How well do first-principles methods describe Ba3B2Ti3O12 (P-62m)?

Lattice constant a
- calculated, r2SCAN: 8.799 Å
- measured: 8.738 Å (diffraction)

Volume
- calculated, SevenNet-0 (machine-learned potential): 13.18 Å³/atom
- calculated, r2SCANh: 12.69 Å³/atom
- calculated, r2SCAN+D3(BJ)-ATM: 12.7 Å³/atom
- calculated, PBEsol: 12.6 Å³/atom
- calculated, PBE: 13.07 Å³/atom
- calculated, r2SCAN: 12.79 Å³/atom
- calculated, r2SCAN+rVV10: 12.68 Å³/atom
- calculated, PET-OMat-S+D3(BJ) (machine-learned potential): 12.96 Å³/atom
- calculated, HSE06: 12.69 Å³/atom
- measured: 13.03 Å³/atom (diffraction)

Lattice constant c
- calculated, r2SCAN: 3.814 Å
- measured: 3.942 Å (diffraction)